## GdLiO2 (R-3m)
r2SCAN results
remark: without LO-TO splitting
ω$_{max}$(Γ): 791 cm-1

## Ba2SrS3 (P-3m1)
PET-MAD-S 1.6+D3(BJ) (machine-learned potential) results
remark: without LO-TO splitting
ω$_{max}$(Γ): 262 cm-1

## Pt$_{2}$Ag$_{5}$ (C2/m)
r2SCAN results
remark: without LO-TO splitting
ω$_{max}$(Γ): 167 cm-1

## BiTeF (P6$_{3}$mc), (0001) in-plane biaxial strain of +1%
r2SCAN results
remark: without LO-TO splitting
ω$_{max}$(Γ): 209 cm-1

## Ga$_{2}$Al$_{3}$Bi$_{5}$ (I$\bar{4}$m2)
LDA results
remark: without LO-TO splitting
ω$_{max}$(Γ): 319 cm-1

## Zn$_{2}$GeO$_{4}$ (I$\bar{4}$2m)
PBEsol results
remark: without LO-TO splitting
ω$_{max}$(Γ): 728 cm-1
measured: Zn2GeO4 (R-3): highest zone-centre phonon = 802 cm⁻¹ (micro-Raman)

## 1T-PdSe2 (P-3m1), +2% uniaxial strain along [0001]
HSE06 results
remark: without LO-TO splitting
ω$_{max}$(Γ): 250 cm-1
measured: unstrained PdSe2 (orthorhombic puckered pentagonal layered, Pbca): highest zone-centre phonon = 271.5 cm⁻¹ (300 K, Raman)

## NaAg4Cl5 (I4/mmm), +1.5% uniaxial strain along [001], other dimensions held
PET-MAD-S 1.6+D3(BJ) (machine-learned potential) results
remark: without LO-TO splitting
ω$_{max}$(Γ): 201 cm-1

## HfZrS$_{2}$Se$_{2}$ (Cm)
PET-MAD-S 1.6+D3(BJ) (machine-learned potential) results
remark: without LO-TO splitting
ω$_{max}$(Γ): 303 cm-1

## Al$_{3}$B$_{2}$P$_{3}$As$_{2}$ (R3m), +1.5% (0001) biaxial strain, out-of-plane dimension fixed
PBEsol results
remark: without LO-TO splitting
ω$_{max}$(Γ): 726 cm-1

## Sc$_{2}$ZnAl (P4/mmm), (110) in-plane biaxial strain of +2%
PBEsol results
remark: without LO-TO splitting
ω$_{max}$(Γ): 268 cm-1

## Ni$_{3}$AgAu$_{2}$In$_{6}$ (R$\bar{3}$)
r2SCAN results
remark: without LO-TO splitting
ω$_{max}$(Γ): 221 cm-1

## KZn2BO3Cl2 (R32), -0.75% (0001) biaxial strain
SevenNet-l3i5 (machine-learned potential) results
remark: without LO-TO splitting
ω$_{max}$(Γ): 1223 cm-1

## GaAl2P3 (Imm2), at 4 GPa
PBEsol results
remark: without LO-TO splitting
ω$_{max}$(Γ): 466 cm-1

## SrCaSb (I4/mmm)
LDA+SOC results
remark: without LO-TO splitting
ω$_{max}$(Γ): 216 cm-1

## Ti$_{4}$Pt$_{4}$Sn$_{3}$Si (Amm2)
PET-OMAD-S (machine-learned potential) results
remark: without LO-TO splitting
ω$_{max}$(Γ): 320 cm-1